Within PBEsol+DMFT, a neutral vacancy on the Sr sublattice (V_Sr) (site 1 of 2) in LiSr3Ru2O9 in P-3, No. 147 (periodic cell with 45 atoms) is found to have a maximum dynamically screened moment of a d shell in the paramagnetic state of 0.603 Bohr magnetons and a maximum instantaneous local moment of a d shell of 1.818 Bohr magnetons.
Within DFT (PBEsol), Ba3ScPb2O9 in P-3m1, No. 164 is found to have a DOS near EF (about ±0.4 eV) of 0.673 states/eV per atom.
A neutral Sn vacancy in Ca3PtGa3Sn2 in P31m (27-atom cell) was studied in MS0, where its DOS near EF (about ±0.4 eV) equals 0.344 states/eV per atom.
A neutral vacancy on the In sublattice (V_In) in BaIn4Ga3 in P4/mmm, No. 123 (periodic cell with 32 atoms) was studied in r2SCAN meta-GGA, where its DOS near EF (about ±0.4 eV) equals 0.303 states/eV per atom.
Within DFT (PBEsol), neutral Ag on the Zn site (Ag_Zn) (site 1 of 2) in Ag12Zn3Ga in P4/mmm, No. 123 (periodic cell with 32 atoms) is found to have a DOS near EF (about ±0.4 eV) of 0.267 states/eV per atom.
A neutral Li interstitial (Li_i) in Ba2ScBiO6 in R-3, No. 148 (periodic cell with 30 atoms) was studied in DFT (PBEsol), where its greatest distance moved by any host atom equals 0.411 angstrom.
Within HISS+SOC, the (010) surface of SrLaCuSe3 in P21/m (6.2 Å film) is found to have a theoretical direct gap Eg,dir of 2.276 eV.
Within DFT (PBEsol), the (010) surface of La3FeAu in C2/m (3.8 Å film) is found to have a DOS near EF (about ±0.2 eV) of 0.956 states/eV per atom and a maximum local spin moment of 0.000 Bohr magnetons.
Neutral Sc on the Zr site (Sc_Zr) in ScZrTaO6 in P42nm, No. 102 (36-atom cell, μi = μi(pure element)) was studied in r2SCAN meta-GGA, where its formation enthalpy equals 2.49 eV.
Within DFT (PBEsol), Co substituting for Cu in NbPd6Cu in P4/mmm (1 in 4) is found to have a DOS near EF (about ±0.4 eV) of 0.790 states/eV per atom, a spin polarisation near the Fermi level of -14.95 %, a total spin moment per cell of 3.201 Bohr magnetons and a maximum local spin moment of 2.190 Bohr magnetons.
Within HISS, TaIr2Cu in I4/mmm, No. 139 is found to have a DOS near EF (about ±0.4 eV) of 0.322 states/eV per atom.
Within vdW-DF-cx, a neutral Zn vacancy (next to 1 Pt and 2 Zn) in La3Pt2Zn4 in C2/m (27-atom cell, from the pure elements) (remark: doubtful: it includes the strain energy of another functional's geometry) is found to have a formation enthalpy of 1.41 eV.
the (10-10) InAl2P2As surface in P63mc, No. 186 (film 10.4 angstroms in thickness) was studied in DFT (PBEsol), where its ionization potential equals 4.91 eV.
Zn substituting for Mg (site 1 of 2) in clinopyroxene MgGeO3 in C2/c (1 in 8) was studied in HSE06 hybrid DFT, where its substitution energy equals 2.95 eV.
Within r²SCAN+D3(BJ), Nb2WTiC4 in R3m, No. 160 is found to have a theoretical Eg of 0.00 eV.
Within DFT (PBEsol), the (101) Mg4AgGa5 surface in P4/mmm, No. 123 (film 6.0 angstroms in thickness) (remark: doubtful: the cells may differ in a second way, such as a distortion that only some of them made, so their differences needn't come from the stated change) is found to have a work function φ of 3.99 eV.
A neutral vacancy on the In sublattice (V_In) (site 2 of 2) in NiIn2Te4 in I-4, No. 82 (periodic cell with 35 atoms) was studied in DFT-LDA, where its DOS near EF (about ±0.4 eV) equals 0.739 states/eV per atom.
Bi2TaNbO8 in P2 was studied in MACE-MPA-0+D3(BJ) (machine-learned potential), where its formation energy from the elements equals -2.37 eV/atom.
Within HSE06 hybrid DFT, a neutral Se vacancy in LaYSeS in R3m (28-atom cell, from the pure elements) (remark: doubtful: it includes the strain energy of another functional's geometry) is found to have a formation enthalpy of 4.46 eV.
A free-standing 2D crystal of GaAlS3 in Cmc21, No. 36 (2-layer stack) was studied in HSE06+D3, where its ionization potential equals 7.27 eV.
Substitutional Si on the As site (Si_As) (next to 6 Hf) in ordered Hf0.5Ti0.5As0.5P0.5 in P-6m2, No. 187 (Si doping level: 25%) was studied in r2SCAN meta-GGA, where its DOS near EF (about ±0.4 eV) equals 0.424 states/eV per atom.
Within optPBE-vdW, substitutional Ta on the Np site (Ta_Np) in neptunium disilicide in C2/c, No. 15 (1 of 8 replaced) is found to have a DOS near EF (about ±0.4 eV) of 1.496 states/eV per atom, a spin polarisation near the Fermi level of 8.35 %, a total spin moment per cell of 3.89 Bohr magnetons and a maximum local spin moment of 3.526 Bohr magnetons.
Substitutional Cu on the Co site (Cu_Co) in CoPt4 in I4/mmm, No. 139 (1 of 5 replaced) was studied in DFT (PBEsol), where its DOS near EF (about ±0.4 eV) equals 1.254 states/eV per atom, its spin polarisation near the Fermi level equals -14.91 %, its total spin moment per cell equals 12.25 Bohr magnetons and its maximum local spin moment equals 1.986 Bohr magnetons.
γ′-gallium monoselenide was studied in HSE06+D3, where its volume per atom equals 25.1 Å³ per atom. In experiments on GaSe (P63/mmc), the volume is 24.13 Å³/atom (diffraction).
Within DFT (PBEsol), Li6TaNb4VCo6Al6 in P1, No. 1 is found to have an arithmetic mean of the Voigt and Reuss shear moduli of 85.65 GPa, an aggregate Young's modulus Y (VRH) of 212.6 GPa, a highest zone-center phonon frequency of the computed cell of 534.5 1/cm, an energy of mixing ΔE_mix (reference states: Li3TaNb2Co3Al3 and Li3Nb2VCo3Al3, both in space group Cc) of 0.889 meV atom⁻¹, a polycrystalline Poisson's ratio ν (Hill average) of 0.241 and a longitudinal sound speed in the polycrystalline material of 6.383 km s⁻¹.
Within optB86b-vdW, a free-standing 2D crystal of MoReS3Se in Cm, No. 8 (3-layer stack) is found to have a theoretical Eg of 0.00 eV.
Within SevenNet-0 (machine-learned potential), substitutional Ni on the Sb site (Ni_Sb) (next to 3 Se and 3 Te) in Sb2Se2Te in R3m, No. 160 (1 of 14 replaced) (remark: doubtful: it includes the strain energy of another functional's geometry) is found to have a substitution energy of 0.67 eV.
the (001) Zn2SiF8 surface in C2/m, No. 12 (film 8.5 angstroms in thickness) was studied in HSE06 hybrid DFT, where its surface energy γ equals 0.13 J/m2.
Within r²SCAN+SOC, the (11-20) HfTa2NbN4 surface in P3m1, No. 156 (film 4.5 angstroms in thickness) is found to have a work function φ of 4.02 eV.
In2SnO5 in Cmcm, No. 63 was studied in HSE06 hybrid DFT, where its theoretical direct gap Eg,dir equals 3.084 eV.
the (10-11) CoAs2O6 surface in P-31m, No. 162 (film 12.1 angstroms in thickness) was studied in DFT (PBEsol) (remark: not the ground state), where its surface energy γ equals 0.90 J/m2.
Within r²SCAN+rVV10, substitutional O on the B site (O_B) in FeNiB in Pnma, No. 62 (1 of 8 replaced) is found to have a substitution energy of 0.60 eV.